Task: estimate the r2SCAN+SOC result for Pd2Y7S2(010) in Imm2 (7.4 Å thick).
Answer: work function 3.5 eV

Q: What does DFT-PBEsol give for Ga3FeNb2 in P63/mmc?
A: The transverse speed of sound in a polycrystal is 3.356 km/s and the elastic Debye temperature is 457.8 K.

Q: What does r2SCAN+rVV10 give for a P dopant on a Si site (PSi) (site 1 of 7) in ordered Sn0.25Ge0.3125Si0.4375 in Cm (on 1 of 14 sublattice sites)?
A: The density of states within about 0.4 eV of the Fermi level is 0.161 states/eV per atom.

Q: What does DFT-HSE06 give for Ru3Ir2NiAl2 in P4/mmm (remark: doubtful: it includes the strain energy of another functional's geometry)?
A: The energy of formation is -0.3 eV per atom.

Task: estimate the r2SCAN+D3(BJ) result for neutral antisite Ta on the Pt sublattice (TaPt) (next to 3 S and 3 Se) in Pt2TaS2Se4 in P3m1 (36-atom supercell, referenced to the pure elements).
Answer: defect formation energy -1.0 eV

Q: What does DFT-r2SCAN give for a Ti dopant on a vanadium site (Ti_V) (site 1 of 2) in Mo5V3 in P4/mmm (on 1 of 12 sublattice sites)?
A: The density of states within about 0.4 eV of the Fermi level is 0.630 states/eV per atom.

Task: estimate the SevenNet-0 (machine-learned potential) result for In3ScSi4O14 in R-3m.
Answer: bulk modulus 233 GPa

Q: What does DFT-PBEsol give for PdTa2(100) in Fmmm (12.7 Å thick)?
A: The surface energy is 2.8 J/m².

Task: estimate the DFT-HSE06 result for IrBaAs2(100) in Cmcm (11.5 Å thick).
Answer: density of states within about 0.2 eV of the Fermi level 0.333 states/eV per atom

Task: estimate the DFT-r2SCAN result for CrB-type strontium monogermanide.
Answer: lattice constant a 4.829 Å, lattice constant b 11.37 Å, lattice constant c 4.198 Å, density 4.617 g/cm³, mean distance to the nearest neighbour 2.962 Å and shortest distance between two atoms 2.637 Å
Experiment gives it a = 4.808, b = 11.36, c = 4.169 Å (on the paper's own axes).

Task: estimate the DFT-r2SCAN result for Ti2GeO6 in C2/c.
Answer: mean electron mass 1.78 electron masses

Task: estimate the DFT-r2SCAN result for a Se dopant on a F site (SeF) in GaTlK2F6 in R-3 (on 1 of 18 sublattice sites).
Answer: net spin moment of the cell 1 μB and largest spin moment on one atom 0.496 μB

Q: What does HISS give for Rh3La2Ge(10-10) in P63/mmc (4.9 Å thick)?
A: The work function is 2.7 eV.

Q: What does SevenNet-0 (machine-learned potential) give for the (010) surface of Zr2TiRuN4 in P21/m (4.8 Å film)?
A: The surface energy is 1.6 J/m².

Q: What does MACE-MPA-0+D3(BJ) (machine-learned potential) give for Lu5ScIrO12 in P1?
A: The bulk modulus is 159 GPa.

Q: What does DFT-PBEsol give for SnCuPdSc(110) in F-43m (6.8 Å thick)?
A: The work function is 4.2 eV.

Task: estimate the HISS result for In3MgSr(100) in I-4m2 (7.0 Å thick).
Answer: work function 3.8 eV

Task: estimate the DFT (LDA) result for ZrTe2S in P21/m.
Answer: volume 25 Å³ per atom

Task: estimate the SevenNet-l3i5 (machine-learned potential) result for BiAgCa in Pnma.
Answer: energy of formation -0.5 eV per atom

Q: What does MS1 give for neutral antisite Ge on the Se sublattice (GeSe) in Ge5S2SeTe2 in P1 (50-atom supercell, referenced to the pure elements) (remark: doubtful: it includes the strain energy of another functional's geometry)?
A: The defect formation energy is 1.3 eV.

Task: estimate the HISS result for WSi(100) in P4/nmm (11.0 Å thick).
Answer: density of states within about 0.2 eV of the Fermi level 0.394 states/eV per atom

Task: estimate the DFT (LDA) result for Sn2NiAuPd in P3m1.
Answer: density of states within about 0.2 eV of the Fermi level 0.417 states/eV per atom

Task: estimate the SCAN+rVV10 result for In substituting for Si (next to 4 Nb, 9 Si and 1 Ti) in TiNb2Si6 in C222 (1 in 24) (remark: doubtful: it includes the strain energy of another functional's geometry).
Answer: substitution energy 1.7 eV

Task: estimate the DD-r2SCANH result for a Cu dopant on a Mg site (CuMg) in magnesium aluminate spinel in Fd-3m (x_Cu = 25%).
Answer: net spin moment of the cell 1 μB and largest spin moment on one atom 0.877 μB